Calculated properties

[PBEsol] Fe2Co3Ni3 in P-4m2: net magnetization = 1.47 μ_B/atom
[HSE06] MgNiFe4O8 in R3m (remark: not the ground state): net magnetization = 1.57 μ_B/atom; vs measured: MgNiFe4O8 (alloy, Fd-3m): saturation moment per atom 0.2132 μB (nanostructure, 5 K, SQUID saturation magnetization)
[PBE+U] Sr4Mg3CoF16 in Cm: net magnetization = 0.12 μ_B/atom
[PBEsol] CuZnSi2O6 in R3: net magnetization = 0.10 μ_B/atom
[PBE] ordered MnSe0.5Te0.5 in R-3m, +2.4% [11-20]/[1-100] shear strain: net magnetization = 0.00 μ_B/atom
[PBE+U] spinel ZnCrFeO4 in Imma: net magnetization = 0.29 μ_B/atom
[r2SCAN] LiFeVO4 in Cmcm: net magnetization = 0.00 μ_B/atom
[PBEsol] tetragonal BiFeO3, using the BiRuO3 cell parameters: net magnetization = 0.69 μ_B/atom; vs measured: BiFeO3 (perovskite): saturation moment per atom 0.01 μB (in a saturating field, 5 K, weak ferromagnetism of canted antiferromagnet, epitaxial film, SQUID magnetometry)
[LDA (VWN)] MnCo2Au in Pmm2: net magnetization = 1.72 μ_B/atom
[PBE] bunsenite (NiO): net magnetization = 0.88 μ_B/atom
[r2SCAN] MnCl2 in C2/m, +3% [010]/[100] shear strain: net magnetization = 0.00 μ_B/atom
[PBE+U] Ba2CrO4 in Pnma: net magnetization = 0.29 μ_B/atom
[PBE] MgCoC in P6_222: net magnetization = 0.00 μ_B/atom
[LDA] Ni3Au in Pm-3m: net magnetization = 0.38 μ_B/atom; vs measured: Ni0.75Au0.25 (alloy, Fm-3m): saturation moment per atom 0.32 μB (quenched solid solution, from saturation magnetisation extrapolated to 0 K)
[PBE] LiFeHfO4 in I-4m2: net magnetization = 0.00 μ_B/atom
[PBE] Sr2HfRuO6 in I4/m, +2% isotropic strain within the (100) plane: net magnetization = 0.20 μ_B/atom
[r²SCAN+rVV10] ordered VW0.5Mo0.5Te4 in P-6m2: net magnetization = 0.17 μ_B/atom
[revPBE] ZrCr3N4 in Cmmm: net magnetization = 1.04 μ_B/atom
[PBE] TiYAl2O6 in R32: net magnetization = 0.10 μ_B/atom
[PBE] Co2PtNi in Cmmm: net magnetization = 1.12 μ_B/atom
[revTPSS] Li2Cr3SeO8 in R-3m: net magnetization = 0.57 μ_B/atom
[PBEsol] CaCr4O8 in R-3m: net magnetization = 0.77 μ_B/atom
[PBEsol] MnCoPt3Ni3 in P-4m2, -2.25% (001) biaxial strain, out-of-plane dimension fixed: net magnetization = 0.01 μ_B/atom
[LDA (VWN)] Pd2MnPt3Ni2 in Cmmm, on the lattice of Fe2MnPt3Ni2: net magnetization = 0.53 μ_B/atom